First-principles data

formula & symmetry & case & measured & method & theoretical energy band gap [eV] \\
\hline
α-alumina & R-3c, #167 & on the r2SCAN structure & band gap = 9.1 eV (corundum, 300 K, normal-incidence specular reflectance) & CAM-B3LYP & 11.58 \\
defect chalcopyrite mercury indium selenide & - & - & band gap = 1.45 eV & revPBE+D3 & 0.64 \\